First-principles data

rev-vdW-DF2 run on V4SeTe7 (space group P3m1), on the lattice of Mo4SeTe7 finished: average nearest-neighbor distance = 2.663 Å, mean V-site bond distance (CN = 6) = 2.673 Å
DFT (PBEsol) run on L10 PdZn (space group P4/mmm), +1.6% uniaxial strain along [001] finished: average transverse strain = -0.625 %
PET-OMAD-S+D3(BJ) (machine-learned potential) run on hexagonal YPbPI2 (space group P-6m2), at 4 gigapascals finished: lowest zone-center optical phonon frequency (negative if imaginary) = -172.3 cm⁻¹
r2SCAN+D3(BJ) run on monoclinic Hf2TiS3Se3 (space group Cm) finished: shortest Hf nearest-neighbour distance = 2.522 Å, longest Hf bond length in the first coordination shell = 2.649 Å
r2SCAN meta-GGA run on FeSb (space group P63/mmc), spins ferromagnetic finished: D(E) averaged from about 0.4 eV below to about 0.4 eV above E_F = 1.048 states/eV per atom, spin polarisation near the Fermi level = -55.80 %, largest on-site spin moment = 2.221 μB
vdW-DF-cx run on rhombohedral In3SbTe6 (space group R3m) finished: D(E) averaged from about 0.2 eV below to about 0.2 eV above E_F = 0.297 states/eV per atom
r2SCAN meta-GGA run on IrCo (space group R-3m) finished: D(E) averaged from about 0.4 eV below to about 0.4 eV above E_F = 1.083 states/eV per atom, largest on-site spin moment = 1.891 μB
DFT-LDA run on Zr2NO (space group R-3m) finished: D(E) averaged from about 0.2 eV below to about 0.2 eV above E_F = 0.371 states/eV per atom, mean magnitude of the group velocity on the Fermi surface = 7.516 10⁵ m/s
PW91 run on orthorhombic ordered NbW0.5Mo1.5 (space group Cmm2), (001)-plane biaxial strain: -3% finished: D(E) averaged from about 0.2 eV below to about 0.2 eV above E_F = 0.535 states/eV per atom
PBE+U run on KMnTiO4 (space group Pmc21) finished: largest on-site spin moment = 3.890 μB
PBE+D3(BJ) run on cinnabar (mercury(II) sulfide), (10-10)-plane biaxial strain: -2.25% (remark: without LO-TO splitting) finished: highest optical phonon frequency at Γ = 321 cm⁻¹; vs experimental value: unstrained HgS (P3121): highest zone-centre phonon 342 cm⁻¹ (Raman and infrared spectroscopy)
DFT (PBEsol) run on rhombohedral CoNiO2 (space group R-3m), (0001)-plane biaxial strain: -2.4% finished: D(E) averaged from about 0.2 eV below to about 0.2 eV above E_F = 0.496 states/eV per atom, mean magnitude of the group velocity on the Fermi surface = 1.752 10⁵ m/s, spin polarisation near the Fermi level = -96.00 %, largest on-site spin moment = 2.253 μB, energy relative to the unstrained structure = 5.901 meV atom⁻¹, average in-plane stress (σ_xx + σ_yy)/2 (tensile > 0) = -5.264 GPa
DFT (PBE) run on rhombohedral ordered Ta0.25Nb0.75Co2 (space group R3m), (0001)-plane biaxial strain: -2% (remark: doubtful) finished: total magnetic moment per atom = 0.04 μB/atom
rev-vdW-DF2 run on rhombohedral SnZnS2 (space group R3m), (0001)-plane biaxial strain: -2.4% finished: average volume per atom = 23.9 Å³ per atom
WC run on HfNbSe4, sheet, uniaxial ΔL/L_0 = -0.5% along the in-plane direction orthogonal to a shortest lattice vector finished: work function Φ = 5.07 eV
PET-OMat-S (machine-learned potential) run on HfNbMo2C2 (space group P3m1) finished: lowest zone-center optical phonon frequency (negative if imaginary) = 55.66 cm⁻¹
DFT (PBE) run on trigonal Sn2SbAuTe5 (space group P3m1) finished: D(E) averaged from about 0.2 eV below to about 0.2 eV above E_F = 0.526 states/eV per atom
vdW-DF-C09 run on orthorhombic HfF2I2 (space group Cmmm), at 1.5 gigapascals finished: average volume per atom = 29.1 Å³ per atom
GW (G0W0 from PBE) run on ScPS4 (space group I-4) finished: computed direct gap E_g,dir = 2.959 eV
rev-vdW-DF2 run on trigonal ordered InSe0.75S0.25 (space group P3m1), under +4.5% shear between [11-20] and [0001] finished: energy relative to the unstrained structure = 1.369 meV atom⁻¹, shear stress τ = 0.318 GPa
DFT (PBE) run on tetragonal Al3PAs2 (space group I-4m2) finished: crystal density = 3.204 g cm⁻³, average nearest-neighbor distance = 2.439 Å, a = 4.000 Å, c-axis lattice parameter = 16.96 Å, mean Al-site bond distance (CN = 4) = 2.449 Å
PET-OMAD-S (machine-learned potential) run on ScSbSeSTe, sheet, +1% equibiaxial in-plane strain finished: energy relative to the unstrained structure = 1.458 meV atom⁻¹, mean normal membrane stress (tension positive) = 0.842 N/m
PET-MAD-S 1.6+D3(BJ) (machine-learned potential) run on orthorhombic ordered Ge0.5Si0.5O2 (space group Cmmm), -0.75% uniaxial deformation along [100] finished: average volume per atom = 8.4 Å³ per atom
r2SCAN meta-GGA run on orthorhombic TiWAl2Ru2 (space group Imm2) finished: D(E) averaged from about 0.2 eV below to about 0.2 eV above E_F = 1.126 states/eV per atom